DFT results

Q: What does r²SCAN give for BaVP2 (P4/nmm, no. 129) (remark: doubtful)?
A: The average volume per atom is 24.6 Å³ per atom.

Q: What does HSE give for A15 triniobium aluminide (Pm-3n, no. 223) (external pressure of 1.5 GPa)?
A: The calculated VBM–CBM gap is 0.00 eV.
Experiment gives Nb3Al (Pm-3n) at ambient pressure a band gap of 0 eV (a metal, no gap).

Task: estimate the DD-RSH-CAM result for Cu2ZrS3 (P2_1/m, no. 11).
Answer: calculated minimum direct band gap 1.702 eV

Task: estimate the GGA-PBEsol result for MnB4 (manganese tetraboride) (Pnnm, no. 58) ((100) in-plane biaxial strain of +3%).
Answer: calculated VBM–CBM gap 0.00 eV

Task: estimate the r²SCAN result for SrZnSi (P-6m2).
Answer: average volume per atom 24.0 Å³ per atom

Task: estimate the GGA-PBEsol result for Ca2ScPd4Ge3 (P-4m2, no. 115).
Answer: elastic modulus C33 152.5 GPa, elastic modulus C44 31.60 GPa, ν_VRH 0.365, longitudinal sound speed in the polycrystalline material 4.512 km/s, shear sound speed (polycrystalline) 2.077 km/s and θD^el 261.6 K

Q: What does GGA-PBEsol give for Rb4ZnCdGeSn (Cm, no. 8)?
A: The CBM effective mass is 0.43 m0.

Q: What does PBEsol+DMFT give for LiLuNiSn (F-43m, no. 216)?
A: The largest paramagnetic-state d-shell local moment at long times is 0.000 Bohr magnetons and the largest instantaneous d-electron local moment is 0.980 Bohr magnetons.

Q: What does GGA-PBEsol give for BaCdAg2Te2F2 (P4mm, no. 99)?
A: The D(E) averaged from about 0.2 eV below to about 0.2 eV above EF is 0.208 states/eV per atom.

Task: estimate the TM result for RbCuCaS2 (Cmme, no. 67).
Answer: formation enthalpy -1.19 eV per atom

Q: What does HSE give for GdPt3Ge (P4mm, no. 99)?
A: The formation enthalpy is -1.05 eV per atom.

Task: estimate the DFT-LDA result for Ti5N4 (I4/m, no. 87) (remark: doubtful: it includes the strain energy of another functional's geometry).
Answer: formation enthalpy -2.03 eV per atom

Q: What does HSE give for Ba2FePbF6 (P4/mmm)?
A: The net magnetic moment μ is 0.42 μ_B/atom.

Task: estimate the GGA-PBEsol result for InBr (indium monobromide) (Cmcm, no. 63) (biaxially strained by -4.5% in the (010) plane, cell otherwise fixed).
Answer: average in-plane stress (tensile positive) -3.330 GPa

Task: estimate the MACE-MPA-0 (machine-learned potential) result for Mn2Ni5Si (Pbam).
Answer: lowest ω_opt(Γ) (< 0 if imaginary) 73.87 cm-1

Task: estimate the HSE result for α-ditantalum carbide (P-3m1, no. 164).
Answer: D(E) averaged from about 0.2 eV below to about 0.2 eV above EF 0.202 states/eV per atom, average electron speed at the Fermi level 5.265 10⁵ m/s, VRH shear modulus G 150.0 GPa, polycrystalline Young's modulus (Hill) 381.6 GPa, elastic modulus C11 503.9 GPa and elastic modulus C12 184.7 GPa

Task: estimate the HSE06+D3(BJ) result for TiWS2Se2 (P-3m1) (+1% biaxial strain in the (0001) plane, other dimensions held).
Answer: calculated VBM–CBM gap 0.00 eV

Q: What does MACE-MPA-0 (machine-learned potential) give for Mn2Fe3GaS8 (R-3m)?
A: The elastic modulus C44 is 32.50 GPa, the ν_VRH is 0.260, the longitudinal sound speed in the polycrystalline material is 4.858 km/s, the shear sound speed (polycrystalline) is 2.767 km/s and the θD^el is 356.9 K.

Task: estimate the GGA-PBEsol result for Y2ScAlN4 (Pmm2).
Answer: formation enthalpy -1.64 eV per atom

Q: What does HSE give for B19 WIr (Pmma, no. 51)?
A: The average volume per atom is 14.7 Å³ per atom.
Measurements on it find a volume of 14.78 Å³/atom (diffraction).

Task: estimate the HSE result for HfCuSi2 (P4/nmm, no. 129).
Answer: formation enthalpy -0.48 eV per atom

Q: What does rMS-RPBEl give for Ta3MoN2 (P3m1, no. 156) ((0001) in-plane biaxial strain of +3%)?
A: The D(E) averaged from about 0.2 eV below to about 0.2 eV above EF is 0.494 states/eV per atom, the energy relative to the unstrained structure is 22.18 meV per atom and the average in-plane stress (tensile positive) is 9.814 GPa.

Task: estimate the r2SCAN+D3(BJ) result for C20H8Cl4N2 (P2_1/c, no. 14) (external pressure of 1 GPa).
Answer: average volume per atom 10.9 Å³ per atom
Experimentally, C20H8Cl4N2 (P21/c) at ambient pressure has a volume of 11.88 Å³/atom (150 K, diffraction).

Q: What does GLLB-SC give for LiAlO2 (lithium aluminium oxide) (P6_3/mmc, no. 194) (external pressure of 12 GPa)?
A: The reciprocal of the direction-averaged inverse hole effective mass is 1.397 m0.